Computed values

## TiCd (P4/nmm)
rev-vdW-DF2 results
density of states within about 0.2 eV of the Fermi level: 0.657 states/eV per atom
mean Fermi velocity: 3.400 10⁵ m/s

## trigonal AlIn2P3 (P-3m1, #164)
LDA results
density of states within about 0.2 eV of the Fermi level: 0.449 states/eV per atom

## rock-salt tantalum carbide, pressurized to 5 GPa
PBEsol results
density of states within about 0.2 eV of the Fermi level: 0.306 states/eV per atom
mean Fermi velocity: 9.762 10⁵ m/s
shear modulus (Hill average): 239.6 GPa
Young's modulus (Hill average): 590.5 GPa
elastic constant C11: 828.7 GPa
elastic constant C12: 137.2 GPa
measured: TaC (B1, Fm-3m) at ambient pressure: shear modulus 220 GPa (300 K), C11 550 GPa (single crystal, neutron data), C12 150 GPa (single crystal, neutron data); TaC (Fm-3m) at ambient pressure: Young's modulus 560 GPa

## tetragonal yttrium disilicide (I4/mmm, #139)
r2SCAN results
density of states within about 0.2 eV of the Fermi level: 0.317 states/eV per atom
mean Fermi velocity: 8.415 10⁵ m/s
Drude plasma energy (mean over directions): 5.507 eV
Drude plasma energy (in the basal plane): 5.406 eV
Drude plasma energy (along c): 5.702 eV
resistivity times mean free path, ρλ (mean over directions): 15.38 10⁻¹⁶ Ω m²

## orthorhombic Ni2V (Immm, #71), at the lattice parameters of VPt2
PBEsol results
density of states within about 0.2 eV of the Fermi level: 1.154 states/eV per atom
mean Fermi velocity: 2.705 10⁵ m/s

## hexagonal SnAuMg (P63mc, #186)
PBEsol results
density of states within about 0.2 eV of the Fermi level: 0.344 states/eV per atom
Drude plasma energy (mean over directions): 6.015 eV
Drude plasma energy (in the basal plane): 6.284 eV
Drude plasma energy (along c): 5.438 eV
resistivity times mean free path, ρλ (mean over directions): 13.53 10⁻¹⁶ Ω m²
resistivity times mean free path, ρλ (in the basal plane): 12.64 10⁻¹⁶ Ω m²

## Al (Fm-3m), -1% uniaxial strain along [110]
PBE results
density of states within about 0.2 eV of the Fermi level: 0.380 states/eV per atom
mean Fermi velocity: 14.91 10⁵ m/s
Drude plasma energy (mean over directions): 12.43 eV
resistivity times mean free path, ρλ (mean over directions): 5.036 10⁻¹⁶ Ω m²
measured: unstrained Al (Fm-3m): plasma energy 15.2 eV (from fit of measured dielectric function to free-electron model, optical), product of resistivity and mean free path 7.6 10⁻¹⁶ Ω m² (single crystal, by Fuchs' model, residual resistivity against thickness)

## cubic PdNa (Fd-3m, #227)
AM05+SOC results
remark: doubtful
density of states within about 0.2 eV of the Fermi level: 0.379 states/eV per atom

## rutile osmium dioxide, pressurized to 10 GPa
LDA results
density of states within about 0.2 eV of the Fermi level: 0.435 states/eV per atom

## β-brass (ZnCu) (Pm-3m, #221), (111) plane strained biaxially by -1%
PBE results
density of states within about 0.2 eV of the Fermi level: 0.241 states/eV per atom
mean Fermi velocity: 12.97 10⁵ m/s

## Ti2CN (P4/mmm)
LDA (VWN) results
density of states within about 0.2 eV of the Fermi level: 0.309 states/eV per atom
mean Fermi velocity: 6.054 10⁵ m/s

## copper, pressurized to 6 GPa
SCAN results
density of states within about 0.2 eV of the Fermi level: 0.279 states/eV per atom
mean Fermi velocity: 11.52 10⁵ m/s